First-principles data

Calculations on rhombohedral LiAsSe₂ (space group #160) with DFT-LDA yield a V/N of 20.0 Å^3/atom. Experimentally, LiAsSe2 (Cc) has a volume of 21.74 Å³/atom (100 K, diffraction).
Calculations on rhombohedral ordered SrMg₀.₅Zn₀.₅ (space group #160) with r²SCAN yield a V/N of 38.7 Å^3/atom.